{"compound": "monoclinic Al5AsSbP3", "space_group": "#6", "method": "mBJ", "calculated bandgap energy [eV]": 1.29}
{"compound": "monoclinic Ga4PAsSb2", "space_group": "#8", "system": "(010) face, 6.2 Å film", "method": "HSE06@PBE", "calculated bandgap energy [eV]": 0.58}
{"compound": "trigonal MgZn3O4", "space_group": "#156", "system": "(11-20) face, 6.5 Å film", "method": "PBE", "calculated bandgap energy [eV]": 1.81, "observed": "MgZn3O4 (alloy, P63mc): band gap = 3.83 eV (film, optical absorption)"}
{"compound": "α-GeSe", "space_group": "#62", "system": "freestanding sheet, 2 layers", "method": "rSCAN", "calculated bandgap energy [eV]": 1.21, "observed": "GeSe (Pnma): band gap = 1.26 eV (nanostructure, 4 layers, diffuse reflectance)"}
{"compound": "CoPdNiSi6", "space_group": "Imm2", "system": "(100) surface, 5.7 Å film", "method": "r²SCAN", "calculated bandgap energy [eV]": 0.00}
{"compound": "rock salt MgS", "space_group": "#225", "system": "(001) face, 13.1 Å film", "method": "HSE06@PBE", "calculated bandgap energy [eV]": 3.78}
{"compound": "In4Te2SeS", "space_group": "Pm", "system": "sheet, 2 layers", "method": "PBE+D3(BJ)", "calculated bandgap energy [eV]": 0.94}
{"compound": "monoclinic Ta2NbGe3Si3", "space_group": "#5", "system": "(001) face, 6.7 Å film", "method": "LDA", "calculated bandgap energy [eV]": 0.00}
{"compound": "WTiC2", "space_group": "P-6m2", "system": "(11-20) surface, 3.6 Å film", "method": "PBEsol", "calculated bandgap energy [eV]": 0.00}
{"compound": "La2AlPt3", "space_group": "R-3m", "method": "PBE", "calculated bandgap energy [eV]": 0.00}
{"compound": "trigonal SrZn2AsSb", "space_group": "#156", "system": "(11-20) face, 6.5 Å film", "method": "PBE", "calculated bandgap energy [eV]": 0.64}
{"compound": "monoclinic BiSbSeTe2", "space_group": "#12", "system": "freestanding sheet, 2 layers", "method": "LDA", "calculated bandgap energy [eV]": 0.37}